{"formula": "Cu2O", "sg": "Pn-3m", "case": "+0.5% biaxial strain in the (001) plane", "xc": "LDA", "volume per atom [A^3/atom]": 12.4, "observed": "unstrained Cu2O (Pn-3m): volume = 12.97 Å³/atom (diffraction)"}